Computed values

WO3 (space group Pm-3m), +1.2% biaxial strain in the (111) plane; PBEsol+SOC (remark: without LO-TO splitting); highest-frequency Γ mode without LO–TO splitting 571 1/cm
CdZn5S6 (space group R3m); hybrid DFT (HSE06) (remark: doubtful: it includes the strain energy of another functional's geometry); enthalpy of formation -0.93 eV per atom
SrMnGe (space group P4/nmm, #129); WC; near-Fermi-level density of states (DOS, window half-width ≈ 0.2 eV) 0.675 states/eV per atom; spin polarisation in the vicinity of the Fermi level -28.89 %; maximum local spin moment 2.211 μB; vs measured: ordered moment 3.29 μB (powder, for Mn, neutron diffraction)
Pb₂Zn₃S₂Se₃ (space group R3m, #160), cell parameters taken from Hg₂Zn₃S₂Se₃; PET-OMAD-S (machine-learned potential); lowest zone-center optical phonon frequency (negative if imaginary) -54.68 1/cm
BeZnSnPbAs₄ (space group I4̄, #82); DFT (PBEsol); calculated bandgap energy 0.00 eV
ordered Si₀.₁Ge₀.₉ (space group I4̄m2, #119), -1.6% uniaxial deformation along [110]; hybrid DFT (HSE06); calculated smallest direct gap 0.949 eV; strain-induced change in total energy 1.933 meV/atom; uniaxial tensile stress (negative in compression) -1.698 GPa
AgLaCu (space group P4/nmm, #129), cell parameters taken from MgLaCu; DFT (r2SCAN); ⟨d_NN⟩ 2.877 Å; average of the 8 shortest interatomic distances from the Ag site 2.874 Å
NaGaI4 (space group I-4); DFT (PBEsol); enthalpy of formation -0.93 eV per atom